Compound	Symmetry	Case	experiment	Method	Volume [Å3/atom]
cubic P4TlY3Zn	P-43m, No. 215	ε_biax = +0.8% in the (001) plane	-	PET-OMAD-S (machine-learned potential)	29.2
trigonal Cl6Cs2CuSc	P-3m1, No. 164	-	-	PBE+U	29.8
hexagonal close-packed Al	-	initially HCP	Al (Fm-3m): volume = 16.60 Å³/atom (diffraction)	PBE	16.5
rhombohedral KLiO6Ta2	R32, No. 155	-	-	PBE	12.3
Hg4Se3Te	P3m1	-	-	PBE	32.3
monoclinic Ge6SiSn	Cm, No. 8	-	-	GFN1-xTB (tight binding)	24.9
La2CoNbS6	P4/mmm	-	-	PBEsol	19.4
trigonal GeSi2Sn	P3m1, No. 156	+1.5% uniaxial strain parallel to [0001]	-	GFN1-xTB (tight binding)	25.1
alpha-AlLiO2	-	-	AlLiO2 (P41212): volume = 10.43 Å³/atom (345 K, diffraction)	rigid-ion Morse (force field)	7.9
rutile CuF2	P4_2/mnm, No. 136	ε_biax = -1.2% in the (001) plane	unstrained CuF2 (P21/c): volume = 11.57 Å³/atom (diffraction)	MACE-MPA-0 (machine-learned potential)	11.6
orthorhombic CuNi	Amm2, No. 38	-	-	MEAM (force field)	11.4
trigonal BN2Sc	P-3m1, No. 164	-	-	PET-OMat-S (machine-learned potential)	8.5
cubic Cu	Fm-3m, No. 225	-	volume = 11.81 Å³/atom (diffraction)	LDA	10.9
AlGaV2Se8	C2	-	-	CHGNet 0.3.0 (machine-learned potential)	28.6
cubic AsGeNi	F-43m, No. 216	-	-	MACE-MPA-0 (machine-learned potential)	16.7
tetragonal Cd5S4Se	I4/mmm, No. 139	-	-	LDA	19.7